r2SCAN meta-GGA run on scandium dioxide (C2/m, #12), at 300 K finished: lattice thermal conductivity κL in the a direction = 26 W/mK, lattice thermal conductivity along the b axis = 24 W/mK, κL along c = 22 W/mK
r2SCAN meta-GGA run on CuSnF6 (C2/c, #15), at 300 K finished: lattice thermal conductivity κL in the a direction = 2.8 W/mK, lattice thermal conductivity along the b axis = 2.6 W/mK, κL along c = 3.1 W/mK
r2SCAN+rVV10 run on IrSbSe4 (C2/m), at 600 K finished: lattice thermal conductivity (kL) = 8.0 W/mK, isotopically pure lattice thermal conductivity = 8.1 W/mK, phonon thermal conductivity for a grain size of 100 nm = 5.5 W/mK, thermal diffusivity due to phonons = 4.7 mm²/s, isochoric volumetric heat capacity = 1.71 MJ/(m³ K), heat-capacity-weighted anharmonic linewidth-to-frequency ratio in percent = 1.2
r2SCAN+rVV10 run on defect chalcopyrite HgIn2Te4 (I-4, #82), at 300 K finished: lattice thermal conductivity (kL) = 1.5 W/mK, isotopically pure lattice thermal conductivity = 1.5 W/mK, phonon thermal conductivity for a grain size of 100 nm = 0.93 W/mK, thermal diffusivity due to phonons = 1.3 mm²/s, isochoric volumetric heat capacity = 1.15 MJ/(m³ K), heat-capacity-weighted anharmonic linewidth-to-frequency ratio in percent = 1.6
r2SCAN+U run on Sr7Mn4O15 (P21/c, #14), at 600 K finished: lattice thermal conductivity (kL) = 1.2 W/mK, isotopically pure lattice thermal conductivity = 1.2 W/mK, phonon thermal conductivity for a grain size of 100 nm = 1.2 W/mK, thermal diffusivity due to phonons = 0.42 mm²/s, isochoric volumetric heat capacity = 2.96 MJ/(m³ K), heat-capacity-weighted anharmonic linewidth-to-frequency ratio in percent = 6.2
r2SCAN meta-GGA run on zinc gallate (Imma, #74), at 300 K finished: lattice thermal conductivity (kL) = 20 W/mK, isotopically pure lattice thermal conductivity = 20 W/mK, phonon thermal conductivity for a grain size of 100 nm = 8.4 W/mK, thermal diffusivity due to phonons = 6.5 mm²/s, isochoric volumetric heat capacity = 3.08 MJ/(m³ K), heat-capacity-weighted anharmonic linewidth-to-frequency ratio in percent = 1.7 [observed: ZnGa2O4 (Fd-3m): thermal conductivity = 22.1 W/(m K) (single crystal, 295 K, laser flash diffusivity)]
r2SCAN+rVV10 run on Rb5Au3O2 (Pbam, #55), at 300 K finished: lattice thermal conductivity κL in the a direction = 0.43 W/mK, lattice thermal conductivity along the b axis = 0.46 W/mK, κL along c = 0.52 W/mK
r2SCAN meta-GGA run on Li3GdP2 (P-3m1, #164), at 300 K finished: lattice thermal conductivity (kL) = 4.1 W/mK, isotopically pure lattice thermal conductivity = 4.2 W/mK, phonon thermal conductivity for a grain size of 100 nm = 2.8 W/mK, thermal diffusivity due to phonons = 1.9 mm²/s, isochoric volumetric heat capacity = 2.16 MJ/(m³ K), heat-capacity-weighted anharmonic linewidth-to-frequency ratio in percent = 2.5
r2SCAN+rVV10 run on demicheleite-(I) (bismuth sulfide iodide) (Pnma, #62), at 300 K finished: lattice thermal conductivity κL in the a direction = 0.46 W/mK, lattice thermal conductivity along the b axis = 2.7 W/mK, κL along c = 0.59 W/mK
r2SCAN+rVV10 run on strontium hydride iodide (P4/nmm, #129), at 300 K finished: lattice thermal conductivity (kL) = 2.6 W/mK, isotopically pure lattice thermal conductivity = 2.6 W/mK, phonon thermal conductivity for a grain size of 100 nm = 2.1 W/mK, thermal diffusivity due to phonons = 2.2 mm²/s, isochoric volumetric heat capacity = 1.21 MJ/(m³ K), heat-capacity-weighted anharmonic linewidth-to-frequency ratio in percent = 2.8
r2SCAN meta-GGA run on omega-Zr (P6/mmm), at 600 K (remark: metallic, and in good metals electrons carry most of the heat; by r2SCAN, their part is 18 W/(m K) at 300 K; the lattice part leaves out scattering by electrons, so may be too high) finished: lattice thermal conductivity (kL) = 5.6 W/mK, isotopically pure lattice thermal conductivity = 5.8 W/mK, phonon thermal conductivity for a grain size of 100 nm = 4.6 W/mK, thermal diffusivity due to phonons = 3.2 mm²/s, isochoric volumetric heat capacity = 1.77 MJ/(m³ K), heat-capacity-weighted anharmonic linewidth-to-frequency ratio in percent = 2.7
r2SCAN meta-GGA run on HfSnO4 (Cmmm, #65), at 600 K finished: lattice thermal conductivity (kL) = 15 W/mK, isotopically pure lattice thermal conductivity = 15 W/mK, phonon thermal conductivity for a grain size of 100 nm = 10 W/mK, thermal diffusivity due to phonons = 4.7 mm²/s, isochoric volumetric heat capacity = 3.10 MJ/(m³ K), heat-capacity-weighted anharmonic linewidth-to-frequency ratio in percent = 2.5